Compound & Space group & System & Theory & Remark & Result & measured \\
\hline
ordered MgS₀.₅Se₀.₃₇₅Te₀.₁₂₅ & P3m1 & (0001) biaxial strain, ε = +1.5% & r2SCAN meta-GGA & - & average volume per atom 25.6 Å³ per atom & - \\
tin & Imma & - & DFT (PBE) & - & average volume per atom 28.4 Å³ per atom & Sn (I41/amd): volume = 27.05 Å³/atom (diffraction) \\
Sr₂SeSO₂ & Cm & - & DFT (PBEsol) & doubtful: the cells may differ in a second way, such as a distortion that only some of them made, so their differences needn't come from the stated change & average volume per atom 21.1 Å³ per atom & - \\
wurtzite gallium phosphide & P6₃mc & uniaxially strained by +0.5% along [112̄0] & HSE06@PBE & - & calculated electronic band gap 2.11 eV & GaP (P63mc): band gap = 2.19 eV (nanostructure, film, 10 K, photoluminescence excitation) \\
ordered Sn₀.₅Si₀.₅O₂ & Cmmm & (100) biaxial strain, ε = -3% & GW (G0W0@LDA) & - & calculated minimum direct band gap 4.877 eV & - \\
ordered InP₀.₂₅As₀.₅Sb₀.₂₅ & Amm2 & - & PBEsol+D3(BJ) & - & average volume per atom 28.7 Å³ per atom & - \\
orthorhombic thallium iodide & - & - & r²SCAN+SOC & - & calculated electronic band gap 2.01 eV & band gap = 2.8 eV \\
ordered SrHf₀.₅Ti₀.₅O₃ & P4/m & - & DFT (PBEsol) & - & average electron effective mass 0.64 m₀ & - \\
FeVO3 & R3c & +1.5% biaxial strain in the (0001) plane & DFT (PBEsol) & doubtful & density of states within about 0.2 eV of the Fermi energy 0.594 states/eV per atom; spin polarization near the Fermi level -99.98 %; maximum local spin moment 3.619 μ_B; ΔE vs. the undeformed cell 3.765 meV atom⁻¹; ⟨σ∥⟩ (tension positive) 4.199 GPa & - \\
Pb2TeS & R-3m & +1.5% biaxial strain in the (0001) plane & GW (G0W0@PBE) & - & calculated electronic band gap 0.89 eV & - \\
Sb₄AlGaN₃P₃ & P3m1 & - & DFT-LDA & - & formation energy per atom 0.12 eV per atom & - \\
zinc oxide & - & nanosheet & DFT (PBE) & - & valence band maximum below the vacuum level 4.28 eV & - \\
ordered CoGe₀.₅Si₀.₅ & P2₁ & (100) biaxial strain, ε = -0.8% & DFT (PBE) & - & maximum distance from Si to its first-shell neighbors 2.848 angstrom; strain component in the direction normal to (100) 0.735 % & - \\
GeSb2Se2Te2 & - & sheet, +1.5% uniaxial strain along a shortest lattice vector & DFT-LDA & - & ΔE vs. the undeformed cell 1.232 meV atom⁻¹; uniaxial stress (tension positive) 1.312 N/m & - \\
Co₂RhAl & Pmmm & - & MACE-MPA-0 (machine-learned potential) & - & Hill-averaged shear modulus GH 77.02 GPa; VRH Young's modulus 202.1 GPa; VRH Poisson's ratio 0.312; longitudinal sound velocity vl (polycrystalline) 5.815 km s⁻¹; shear sound speed (polycrystalline) 3.041 km s⁻¹; elastic Debye temperature θD 438.2 K & - \\
NbWSi₂ & Immm & keeping the TiNbSi₂ lattice & DFT (PBEsol) & - & mean NN distance 2.572 angstrom; average distance from the W site to its 12 nearest neighbors 2.784 angstrom & - \\
tetragonal perovskite barium titanate & - & (110) biaxial strain, ε = +0.8% & r2SCAN meta-GGA & - & a-axis lattice constant 3.990 angstrom; calculated density 5.912 g/cm³; mean NN distance 2.096 angstrom; strain component in the direction normal to (110) -0.385 % & unstrained BaTiO3 (P4mm): a = 3.999, c = 4.022 Å (diffraction); unstrained BaTiO3 (tetragonal, P4mm): density = 6.08 g/cm³ (293 K) \\
alpha-zirconium & P6₃/mmc & - & DFT-LDA & - & average volume per atom 21.7 Å³ per atom & volume = 23.28 Å³/atom (diffraction) \\
ordered Cd₀.₅Zn₀.₅ & P6̄m2 & - & DFT (PBE) & - & density of states within about 0.2 eV of the Fermi energy 0.274 states/eV per atom; Fermi-surface average of vF 12.27 10⁵ m/s; Hill-averaged shear modulus GH 10.28 GPa; VRH Young's modulus 28.78 GPa; C11 83.37 GPa; C12 53.07 GPa & - \\
SnSSe & C2/m & +2% uniaxial strain along [010] & GW (G0W0@PBEsol) & - & calculated minimum direct band gap 1.370 eV & - \\
IrRuO₄ & Cmmm & (010) biaxial strain, ε = -0.8% & r2SCAN meta-GGA & - & density of states within about 0.2 eV of the Fermi energy 0.425 states/eV per atom; ΔE vs. the undeformed cell 3.491 meV atom⁻¹; ⟨σ∥⟩ (tension positive) -6.176 GPa & - \\
Cs2HgS & Fm-3m & - & PET-OMAD-S+D3(BJ) (machine-learned potential) & - & average volume per atom 32.7 Å³ per atom & - \\
Ga₂In₄As₃Sb₃ & Amm2 & shear strain of +6.75% between the [100] and [010] directions & DFT (PBEsol) & - & calculated electronic band gap 0.00 eV & - \\
monoclinic YLiO₂ & - & (001) biaxial strain, ε = -1.2% & GLLB-SC & doubtful & directionally averaged hole effective mass (harmonic mean) 1.535 m₀ & - \\
Co3Ni & Pm-3m & - & DFT (PBEsol) & - & calculated density 9.423 g/cm³; mean NN distance 2.448 angstrom; a-axis lattice constant 3.462 angstrom; minimum distance from Ni to any other atom 2.448 angstrom & - \\
ordered Cs₀.₅K₀.₅Fe₂As₂ & Cmmm & uniaxially strained by -0.75% along [100] & DFT (PBE) & - & average volume per atom 21.1 Å³ per atom & - \\
3C-silicon carbide & F4̄3m & - & DFT (PBEsol) & - & relative total energy (P63mc phase taken as zero) 1.19 meV atom⁻¹ & - \\
MnSiO4 & Cmmm & - & DFT (PBE) & not the ground state & calculated density 4.639 g/cm³; mean NN distance 1.818 angstrom; a-axis lattice constant 6.158 angstrom; b lattice parameter 6.169 angstrom; c 2.771 angstrom; average distance from the Si site to its 6 nearest neighbors 1.804 angstrom & - \\
SrTi2HfO6 & R32 & at 3 GPa & r2SCAN meta-GGA & - & calculated electronic band gap 0.00 eV & - \\
PtTiSe₂Te₂ & P3m1 & +1.5% biaxial (0001) strain at constant perpendicular cell length & PBE+D3(BJ) & - & mean NN distance 2.628 angstrom; distance from titanium to the closest atom in its first coordination shell 2.579 angstrom; maximum distance from Ti to its first-shell neighbors 2.822 angstrom & - \\
SnPd₂Li & Fm3̄m & - & r2SCAN meta-GGA & - & density of states within about 0.2 eV of the Fermi energy 0.370 states/eV per atom; Fermi-surface average of vF 9.303 10⁵ m/s & - \\
cubic cadmium telluride & - & -3% biaxial (001) strain at constant perpendicular cell length & SevenNet-0 (machine-learned potential) & without LO-TO splitting & top zone-centre optical mode 146 1/cm & unstrained CdTe (F-43m): highest zone-centre phonon = 141 cm⁻¹ (Raman scattering) \\